Crystal & Symmetry & Case & Functional & Remark & Result & expt. \\
\hline
ordered Mg0.5Hg0.5S & #8 & biaxially strained by +2% in the (001) plane, cell otherwise fixed & r²SCAN & - & energy difference ΔE with respect to the unstrained lattice 7.510 meV/atom; average in-plane normal stress (+ tensile, − compressive) 2.439 GPa & - \\
Ni2Co7 & #71 & keeping the Ni2Cu7 lattice & r²SCAN & - & average nearest-neighbor distance 2.503 angstrom; avg. NN distance at the Co site (12 neighbors) 2.510 angstrom & - \\
Cd4SSeTe2 & #121 & - & DFT-LDA & - & cell volume per atom 29.2 A^3/atom & - \\
KSrHgSb & P-43m & - & HSE & - & computed lowest direct band-gap energy E_dir 1.458 eV; harmonic average of the effective mass of holes over crystal directions 0.398 mₑ & - \\
TiW2CrN4 & #187 & - & r²SCAN & - & cell volume per atom 9.8 A^3/atom & - \\
scandium dioxide (ScO2) & #12 & - & vdW-DF2 & - & formation enthalpy -3.25 eV atom⁻¹ & - \\
orthorhombic indium(III) tungstate & - & - & r²SCAN+D3(BJ)-ATM & - & cell volume per atom 18.4 A^3/atom & volume = 18.38 Å³/atom (diffraction) \\
NbPt6Ga & P4/mmm & - & DFT-LDA & - & formation enthalpy -0.60 eV atom⁻¹ & - \\
LiZnFeO3 & #5 & - & GGA-PBEsol & doubtful: it relaxed to a cell whose proportions differ from the given one's by over 8% & formation enthalpy -1.51 eV atom⁻¹ & - \\
layered hexagonal MgMoN2 & - & - & TASK & - & harmonic average of the effective mass of holes over crystal directions 0.391 mₑ & - \\
RaPbCl6 & #148 & - & MS1 & - & cell volume per atom 29.5 A^3/atom & - \\
WTaMoRu5 & #8 & - & TM & doubtful: it includes the strain energy of another functional's geometry & formation enthalpy -0.06 eV atom⁻¹ & - \\
full-Heusler FeCo2Ge & - & - & DFT-LDA & - & formation enthalpy -0.17 eV atom⁻¹ & formation enthalpy = -46 kJ/mol (give or take 0.022, at 298 K, by direct synthesis calorimetry) \\
Zr4Al & I4/mmm & - & optB88-vdW & - & density of states N(E) averaged over approximately EF ± 0.2 eV 1.172 states/eV per atom & - \\
ordered Sn0.5Ge3.5C & #119 & [100] axis strained uniaxially by +0.75% & r²SCAN & - & cell volume per atom 19.2 A^3/atom & - \\
MnNi2Ga3 & #123 & keeping the MnNi2Al3 lattice & r²SCAN & - & Debye temperature from elastic constants 353.9 K & - \\
YAl & #63 & - & BEEF-vdW & - & cell volume per atom 24.5 A^3/atom & - \\
Ti2GeN & #166 & - & DFT-LDA & doubtful: it includes the strain energy of another functional's geometry & formation enthalpy -1.41 eV atom⁻¹ & - \\
MgCdSeTe & #160 & biaxially strained by +2% in the (10-10) plane, cell otherwise fixed & GW (G0W0@r²SCAN) & - & computed lowest direct band-gap energy E_dir 1.984 eV & - \\
HfRhCoGa & #216 & +2.4% shear deformation between [110] and [001] & PBEsol+DMFT & - & largest long-lived d-shell local moment in the paramagnetic state 0.573 μB; max. d-shell μ_inst 1.484 μB; quasiparticle mass renormalisation 1.767 & - \\
GaVSe4 & #30 & - & r²SCAN & - & Debye temperature from elastic constants 273.4 K & - \\
Ba4PtSeI2 & P2/m & - & r²SCAN & - & density of states N(E) averaged over approximately EF ± 0.2 eV 0.646 states/eV per atom & - \\
Ba6MgCu & #139 & - & vdW-DF-cx & - & computed band gap 0.00 eV & - \\
Ni4V2Ge5 & #72 & [100] axis strained uniaxially by +1% & r²SCAN & - & computed band gap 0.00 eV & - \\
ordered Cd0.5Zn0.5 & #221 & - & GGA-PBEsol & doubtful: the cell is unstable against strain in DFT & elastic stiffness constant C11 41.03 GPa; elastic stiffness constant C12 76.21 GPa; elastic stiffness constant C44 -1.50 GPa & - \\
Mg3TaSe4 & #65 & - & r²SCAN & - & formation enthalpy -0.95 eV atom⁻¹ & - \\
NdAuAl & #189 & keeping the NdCuAl lattice & GGA-PBEsol & - & average nearest-neighbor distance 2.751 angstrom; first-shell ⟨d⟩ at the Au site 2.804 angstrom & - \\
Ru4CuAl5 & P4/mmm & -3% uniaxial strain along [100] & r²SCAN & - & c 14.66 angstrom; mass per unit volume 7.652 g cm⁻³; average nearest-neighbor distance 2.548 angstrom; shortest Cu–neighbor distance in the first coordination shell 2.596 angstrom; maximum first-shell bond length around copper 3.051 angstrom; average transverse strain 0.958 % & - \\
TiSOCl6 & #2 & - & r²SCAN+D3(BJ) & - & lattice constant a 6.150 angstrom; b-axis length 7.644 angstrom; c 10.71 angstrom; mass per unit volume 2.342 g cm⁻³; average nearest-neighbor distance 2.035 angstrom; shortest Ti–neighbor distance in the first coordination shell 2.190 angstrom & a = 6.179, b = 7.675, c = 10.714 Å (140 K, X-ray diffraction, on the paper's own axes) \\
TiW3CN3 & #156 & - & r²SCAN & - & density of states N(E) averaged over approximately EF ± 0.2 eV 0.416 states/eV per atom & - \\
CoC4N2H4Br2 & Cmmm & on the lattice of CoC4N2H4Cl2 & r²SCAN+rVV10 & - & largest on-site spin moment 0.958 μB & - \\
ordered Ba0.25Sr0.75O2 & #25 & +3.38% shear deformation between [001] and [100] & evGW0@r²SCAN & - & computed band gap 5.36 eV & - \\